Benchmark for C9H7NaO7 (P-1)

Volume. Calculations give 9.997 Å³/atom with r2SCAN, 10.18 Å³/atom with PET-OMAD-S (machine-learned potential), 9.55 Å³/atom with r2SCAN+rVV10, 10.15 Å³/atom with PBEsol and 9.657 Å³/atom with r2SCAN+D3(BJ). In the lab it is 10.08 Å³/atom (296 K, diffraction).